Computed values

Compound & Symmetry & Method & Elastic constant C33 [GPa] & Elastic constant C44 [GPa] & Elastic constant C66 [GPa] & experiment \\
\hline
ordered chalcopyrite zinc tin phosphide & - & r²SCAN & 114 & 57.1 & 56.8 & - \\
spinel ZnFe2O4 & Fd-3m & r2SCAN0 & 279 & 108 & 108 & C44 75.9 GPa (single crystal, 0 K, ultrasound velocity) \\
dolomite calcium magnesium carbonate & R$\bar{3}$, No. 148 & r2SCAN+D3 & 119 & 43.8 & 72.1 & C33 113 GPa (dolomite, 298 K), C44 39.8 GPa (ultrasonic) \\
antifluorite magnesium stannide & - & HSE06+D3 & 94.9 & 43.7 & 43.7 & C44 36.6 GPa (sound velocities) \\
iron monoaluminide & Pm$\bar{3}$m, No. 221 & rVV10 & 254 & 140 & 140 & - \\
Tb3Fe5O12 & Ia-3d & optB88-vdW & 251 & 68.2 & 68.2 & - \\
β-lead difluoride & - & revPBE+D3 & 99.0 & 19.6 & 19.6 & C44 24.54 GPa (cubic, single crystal, 300 K) \\
dwornikite (NiSO$_{4}$·H$_{2}$O) & - & DFT-LDA & 116 & 42.0 & 27.4 & - \\
perovskite KZnF3 & Pm-3m & BLYP & 108 & 31.2 & 31.2 & C44 38.1 GPa \\
bcc Fe & Im-3m & revPBE & 260 & 90.2 & 90.2 & C44 114 GPa (single crystal, 300 K) \\
AlTi$_{4}$N$_{3}$ MAX phase & - & PBE+D3 & 393 & 175 & 162 & - \\
rhombohedral BiFeO3 & R3c & HSEsol & 161 & 38.0 & 57.3 & C44 40 GPa (by acoustic pump-probe spectroscopy, on a single crystal) \\